{"compound": "AuPd2Ta", "space_group": "I4/mmm", "method": "PET-OMat-S (machine-learned potential)", "ΔHf [eV per atom]": -0.36}
{"compound": "RhMnZr2", "space_group": "Immm", "method": "MACE-MPA-0 (machine-learned potential)", "volume per atom [Å3/atom]": 17.2}
{"compound": "TlLiHgTe2", "space_group": "I-4m2", "method": "DFT (PBEsol)", "remark": "doubtful", "average ε∞": 14.13, "long-wavelength refractive index n∞ averaged over polarisation directions": 3.759}
{"compound": "RbPH", "space_group": "P1", "system": "at the lattice parameters of CsPH", "method": "BEEF-vdW", "me* [m₀]": 0.56}
{"compound": "Al3NAs2", "space_group": "P-3m1", "method": "hybrid DFT (HSE06)", "volume per atom [Å3/atom]": 14.5}
{"compound": "Hg4Se3S", "space_group": "Cm", "method": "MVS", "remark": "doubtful: the cells may differ in a second way, such as a distortion that only some of them made, so their differences needn't come from the stated change", "R(589 nm) [%]": 24.15}
{"compound": "Magnéli phase V9O17", "system": "(001)-plane biaxial strain: +0.75%", "method": "DFT (LDA)", "spin polarization around the Fermi energy [%]": 67.18}
{"compound": "NiAs-type MgTe", "space_group": "P63/mmc", "system": "+0.5% axial strain in the [1-100] direction", "method": "hybrid DFT (HSE06)", "computed bandgap energy [eV]": 1.45, "measured": "unstrained MgTe (phase not stated): band gap 3.5 eV (approximate value)"}
{"compound": "La3In4Ge2", "space_group": "C2/m", "system": "+3% biaxial strain in the (001) plane", "method": "PET-OMAD-S (machine-learned potential)", "energy relative to the unstrained structure [meV per atom]": 18.27, "average in-plane stress (tensile positive) [GPa]": 3.413}
{"compound": "B20 RuGe", "space_group": "P213", "method": "RPA@r2SCAN", "ΔHf [eV per atom]": -0.28}
{"compound": "TiMo4Al", "space_group": "C2/m", "system": "+0.75% uniaxial strain along [001]", "method": "PET-OMat-S (machine-learned potential)", "volume per atom [Å3/atom]": 15.8}
{"compound": "Ga12AuPtSr2", "space_group": "I4/mmm", "method": "PET-OMAD-S (machine-learned potential)", "volume per atom [Å3/atom]": 19.5}
{"compound": "LaAsO4", "space_group": "I41/amd", "method": "DFT (r2SCAN)", "second-order elastic constant C33 [GPa]": 271.8, "second-order elastic constant C44 [GPa]": 42.34, "ν_VRH": 0.359, "longitudinal wave speed cL in a polycrystal [km/s]": 5.737, "transverse elastic wave velocity in the polycrystal [km/s]": 2.693, "θD from the mean sound velocity [K]": 365.9}
{"compound": "NiPd2Fe3", "space_group": "Imma", "system": "(001)-plane biaxial strain: -0.8%", "method": "PET-OMat-S (machine-learned potential)", "volume per atom [Å3/atom]": 12.9}
{"compound": "Bi3Al4Sb", "space_group": "I4mm", "method": "DFT (PBEsol)", "average DOS within approximately ±0.2 eV of the Fermi level [states/eV per atom]": 0.186, "Voigt–Reuss–Hill shear modulus [GPa]": 15.79, "polycrystalline Young's modulus (Hill) [GPa]": 39.76, "second-order elastic constant C11 [GPa]": 64.10, "second-order elastic constant C12 [GPa]": 29.92, "second-order elastic constant C13 [GPa]": 20.81}
{"compound": "Hg2Cd3SeTe4", "space_group": "R3m", "method": "hybrid DFT (HSE06)", "ΔHf [eV per atom]": -0.48}
{"compound": "Nb3B4", "space_group": "Immm", "system": "ε_biax = +2% in the (100) plane, all other strains zero", "method": "DFT (r2SCAN)", "mean NN distance [angstrom]": 2.098, "shortest bond length from B to its first coordination sphere [angstrom]": 1.845, "distance from B to its farthest first-shell neighbor [angstrom]": 1.852}
{"compound": "Mg4RuCu3", "space_group": "P4/mmm", "method": "BEEF-vdW", "average DOS within approximately ±0.2 eV of the Fermi level [states/eV per atom]": 0.606}
{"compound": "MnNb8", "space_group": "I4/mmm", "method": "DFT (PBEsol)", "remark": "without LO-TO splitting", "highest phonon wavenumber at q = 0 (without LO–TO splitting) [cm^-1]": 229}
{"compound": "AgS", "space_group": "C2/c", "method": "DFT (PBEsol)", "incompressibility [GPa]": 49}
{"compound": "RbFeF6", "space_group": "R-3m", "system": "on the lattice of RbRuF6", "method": "hybrid DFT (HSE06)", "net spin moment [μB/atom]": 0.38}
{"compound": "Bi2Te3", "space_group": "P-3m1", "method": "GLLB-SC", "directionally averaged hole effective mass (harmonic mean) [m₀]": 0.546, "measured": "Bi2Te3 (R-3m): hole mass 0.21 m_e (300 K)"}
{"compound": "Cu4Zr4Si3Ge", "space_group": "Pm", "method": "hybrid DFT (HSE06)", "average DOS within approximately ±0.4 eV of the Fermi level [states/eV per atom]": 0.329}
{"compound": "WV3Si2C6", "space_group": "P3m1", "system": "P3m1 ordered phase, 8% dissimilar pairs", "method": "DFT (PBEsol)", "mass density [g cm⁻³]": 5.752, "mean NN distance [angstrom]": 1.915, "unit-cell parameter a [angstrom]": 3.109, "unit-cell parameter c [angstrom]": 32.06}
{"compound": "β-CrPO4", "space_group": "Cmcm", "system": "AFM, alternating (110) planes", "method": "DFT (PBEsol)", "net spin moment [μB/atom]": 0.00}
{"compound": "TaAuF6", "space_group": "R-3", "method": "TASK", "computed direct band gap [eV]": 3.219}
{"compound": "urea (CH4N2O)", "space_group": "P-421m", "method": "HSE12s", "computed direct band gap [eV]": 6.818, "directionally averaged hole effective mass (harmonic mean) [m₀]": 4.616, "measured": "optical gap 6.18 eV (optical data)"}
{"compound": "Au2Ag5", "space_group": "C2/m", "system": "(100)-plane biaxial strain: +1%", "method": "PET-OMAD-S (machine-learned potential)", "volume per atom [Å3/atom]": 16.8}
{"compound": "TaNa3F8", "space_group": "C2/c", "system": "at p = 2 GPa", "method": "evGW0@PBEsol", "computed direct band gap [eV]": 10.16}
{"compound": "Al2Au2Sr", "space_group": "P4/nmm", "method": "DFT (PBEsol)", "volume per atom [Å3/atom]": 20.8}
{"compound": "TlC4O2F2", "space_group": "P-1", "system": "-1.5% uniaxial strain along [010]", "method": "DFT (r2SCAN)", "distance from Tl to its farthest first-shell neighbor [angstrom]": 3.329, "mean strain normal to the load axis [%]": 0.627}
{"compound": "WFe3Si2", "space_group": "P4/mmm", "system": "at 3 GPa", "method": "PET-OMAD-S (machine-learned potential)", "volume per atom [Å3/atom]": 10.9}